Compound; Symmetry; Method; Modulus of elasticity in shear [GPa]; Young's modulus [GPa]; lab value
tetragonal Zr2GeAsTe2; P-4m2; GGA-PBEsol; 57; 144; -
AgCd2GaO4; I-42m; r2SCAN meta-GGA; 17; 49; -
triclinic ordered Hf0.75Zr0.25O2; P1; r²SCAN+rVV10; 118; 302; -
La2Al2Sn; Cmcm; r2SCAN meta-GGA; 40; 99; -
Mn3In2F8; C2/m; r²SCAN+U+rVV10; 7; 18; -
tetragonal BaZrO3; I4/mcm; r2SCAN meta-GGA; 96; 240; BaZrO3 (Pm-3m): shear modulus = 103 GPa, Young's modulus = 240.5 GPa (polycrystal, 96% dense, 298 K)
orthorhombic In12V3ReO28; Imm2; r2SCAN meta-GGA; 71; 186; -
NdVO3; P21/m; r²SCAN+U; 86; 223; -
monoclinic Ag32Sn7TcSe32; Cm; r²SCAN+rVV10; 11; 30; -
orthorhombic BaAu2Ga2; Pnma; r2SCAN meta-GGA; 18; 49; -
tetragonal YAgTe2; P-421m; r2SCAN meta-GGA; 22; 57; -
orthorhombic Pd5Al3; Pbam; r2SCAN meta-GGA; 54; 146; -
rhombohedral Sc3B4; R-3m; r²SCAN+rVV10; 98; 239; -
tetragonal ScMo; P4/nmm; r²SCAN+rVV10; 56; 143; -
tetragonal Er2Fe3Si5; P4/mnc; r2SCAN meta-GGA; 109; 260; -
orthorhombic CaAg2Bi2; Cmcm; r²SCAN+rVV10; 19; 49; -
monoclinic Zr3PSe3; P21/m; r2SCAN meta-GGA; 47; 116; -
Ag2S2O7; P-1; r²SCAN+rVV10; 13; 37; -
monoclinic ZnZrNb2O8; C2/c; r²SCAN+rVV10; 60; 160; -
monoclinic Ti5VC5; C2/m; r2SCAN meta-GGA; 163; 397; -
NiPd; R-3m; r2SCAN meta-GGA; 80; 209; -
orthorhombic Y2Al; Pnma; r2SCAN meta-GGA; 31; 79; -
orthorhombic Bi2SeS2; Pnma; r²SCAN+rVV10; 12; 33; -
monoclinic La3CoZn; C2/m; r2SCAN meta-GGA; 15; 40; -
tetragonal Dy3Ni2B2N3; I4/mmm; r2SCAN meta-GGA; 119; 297; -
MgAl2O4 spinel; Fd-3m; r²SCAN+U; 107; 272; shear modulus = 108.2 GPa (300 K), Young's modulus = 250 GPa (ceramic)
orthorhombic ErFe4Ge2; Pnnm; r2SCAN meta-GGA; 66; 169; -
tetragonal U2Ru2Sn; P4/mbm; r2SCAN meta-GGA; 32; 89; -
orthorhombic ZrSn2Se4; Pbam; r²SCAN+rVV10; 12; 30; -
monoclinic Ti5Te; C2/m; r2SCAN meta-GGA; 60; 153; -
orthorhombic MgVO3; Cmcm; r2SCAN meta-GGA; 37; 100; -
Pa3Ni4Si4; Immm; r2SCAN meta-GGA; 76; 197; -